* BaSiF6 in R-3m, #166: PBE0 volume 13.3 Å³ per atom [experiment: volume 13.08 Å³/atom (diffraction)]
* LiCaBi in P-62m, #189: a calculation of effective masses (r²SCAN on HSE06's structure, without spin-orbit coupling) electron mass in the lightest direction 0.10 mₑ, electron mass in the heaviest direction 0.66 mₑ, density-of-states mass of the electrons 0.30 mₑ, electrons' distance to the next band at their edge 0.60 eV, electrons' least distance to the next band, among the states near their edge 0.53 eV, mean hole mass 0.46 mₑ
* MgPd2Ag in I4/mmm, #139: DFT-r2SCAN Young's modulus 103 GPa
* BiI3-type SmI3: r²SCAN+rVV10 formation energy -1.62 eV per atom [experiment: formation enthalpy -148.2 kcal/mol (298 K)]
* Ba5HTe2F7 in P1, #1: r²SCAN+rVV10 net magnetic moment 0.00 μB per atom
* Rb2Pb2Se3 in I213: r²SCAN+rVV10 density 5.08 g/cm³, cohesive energy 3.17 eV/atom
* Mn2TlAsTe in I4mm, #107: r²SCAN+rVV10 net magnetic moment 0.00 μB per atom
* BaSi3 in P63/mmc: DFT-r2SCAN calculated band gap 0.00 eV
* Ce2Mg2Al6C7 in R-3m, #166: DFT-r2SCAN density 4.43 g/cm³, energy above competing phases 39 meV/atom, cohesive energy 5.32 eV/atom, states at Fermi level 0.15 per eV per atom
* TiPO3F3 in P-1, #2: r²SCAN+rVV10 shear modulus 25 GPa, Young's modulus 61 GPa
* RhPd2PtZn4 in I4/mmm, #139: DFT-r2SCAN volume 13.8 Å³ per atom
* Hf2SiO6 in P-1: DFT-r2SCAN formation energy -3.47 eV per atom
* SrRhPd4As3 in Cmcm, #63: DFT-r2SCAN density 8.51 g/cm³, energy above competing phases 40 meV/atom, cohesive energy 4.23 eV/atom, states at Fermi level 0.48 per eV per atom
* Fr2SiS3 in P42/m, #84: r²SCANh formation energy -1.28 eV per atom
* RbCr2F6 in P212121, #19: r²SCAN+U density 3.30 g/cm³
* BaAs2O6 in P-31m, #162: DFT-r2SCAN shear modulus 59 GPa, Young's modulus 151 GPa